Pb5Se3Te2 (space group C2/m, #12) by DFT-HSE06 => calculated minimum vertical band gap 0.967 eV
CuInO3SeSr2 (space group P4/nmm, #129), in the Sr2CuInO3S lattice by PBEsol+U => calculated minimum vertical band gap 1.146 eV; vs measured: unstrained CuInO3SeSr2 (P4/nmm): band gap 1.88 eV (powder, diffuse reflectance)
F6PbRb2Zn (space group Fm-3m, #225) by DD-PBE0 => calculated minimum vertical band gap 8.319 eV
GaKO2 (space group P63/mmc, #194) by AM05 => calculated minimum vertical band gap 3.518 eV
Nowotny–Juza LiPZn, under biaxial strain of -3% in the (111) plane by DD-RSH-CAM => calculated minimum vertical band gap 2.687 eV
CdMgO4Zn2 (space group Cmmm, #65) by DD-RSH-CAM => calculated minimum vertical band gap 3.566 eV
AlO3Si (space group P-31m, #162) by LAK => calculated minimum vertical band gap 6.427 eV
YNbO4 (space group F-43m) by DD-r2SCANH => calculated minimum vertical band gap 8.762 eV; vs measured: YNbO4 (C2/c): band gap 4.4 eV (transmittance)